Computed values

| compound | space group | case | functional | result | experimental value |
|---|---|---|---|---|---|
| K3Fe2Br2Cl7 | C2 | - | r²SCAN+U+rVV10 | density 2.90 g/cm³ | - |
| BaZr2F10 | P21/c | - | PBE0 | mean atomic volume 17.9 Å³/atom | BaZr2F10 (C2/c): volume 14.96 Å³/atom (diffraction) |
| Zr$_{3}$Ti$_{2}$Al$_{3}$ | #193 | - | DFT (r2SCAN) | density 4.86 g/cm³; cohesive energy 5.06 eV/atom; electronic density of states at the Fermi level N(E$_{F}$) 0.971 per eV per atom | - |
| VSb | #63 | - | DFT (PBEsol) | mean atomic volume 19.8 Å³/atom | - |
| LuCoH$_{6}$ | #166 | - | DFT (r2SCAN) | mean atomic volume 7.0 Å³/atom | - |
| CsCrS2 | P-1 | - | DFT (r2SCAN) | formation energy -1.15 eV/atom | - |
| Li$_{5}$CBr | #187 | - | DFT (r2SCAN) | formation energy -0.25 eV/atom | - |
| LuOs$_{3}$B$_{2}$ | #74 | treated as non-magnetic | DFT (PBE) | formation energy -0.32 eV/atom | - |